DFT results

HSE06 predicts that MnRh2Al3 (P4/mmm) (-1.5% biaxial strain in the (001) plane) has a V/N of 13.5 Å3/atom. r2SCAN+SOC predicts that MgBe₅S₂Te₄ (No. 156) (ε_[0001] = +3%, uniaxial) has a V/N of 21.8 Å3/atom. HSE06+D3(BJ) predicts that PS₂ (No. 5) has a V/N of 21.6 Å3/atom. HSE06 predicts that LuOs2Si2 (I4/mmm) has a V/N of 16.3 Å3/atom. rigid-ion Morse (force field) gives Sr2GeO4 (I4/mmm) a V/N of 13.1 Å3/atom. GGA-PBEsol predicts that FeSi-type RuSi (P213) (+2.25% biaxial strain in the (001) plane) has a V/N of 13.2 Å3/atom. r²SCAN predicts that Sc₂AlN₃ (No. 71) has a V/N of 10.5 Å3/atom. r²SCAN predicts that MgZn5Se6 (P3m1) has a V/N of 23.3 Å3/atom. mBEEF gives B8 aluminum monophosphide (at 2 gigapascals) a V/N of 15.5 Å3/atom. GGA-PBEsol gives ordered Sn₀.₅Ge₁.₅C (No. 156) (at 7.5 gigapascals) a V/N of 15.8 Å3/atom. GGA-PBEsol gives ZnCd3O8 (R-3) a V/N of 11.6 Å3/atom. PET-OMat-S (machine-learned potential) predicts that SrCoO₆Br (No. 149) has a V/N of 12.9 Å3/atom. SOGGA gives CaMgYZn (P4mm) a V/N of 25.4 Å3/atom. SCAN+rVV10 predicts that YHBrI (P63mc) (at 1 GPa) has a V/N of 23.5 Å3/atom. PBEsol+D3(BJ) gives Li₂AgBiS₄ (No. 121) a V/N of 21.5 Å3/atom. PET-OMat-S+D3(BJ) (machine-learned potential) predicts that SBr (No. 41) (at 6 gigapascals) has a V/N of 21.9 Å3/atom. Experiment gives SBr (Aea2) at ambient pressure a volume of 30.02 Å³/atom (diffraction).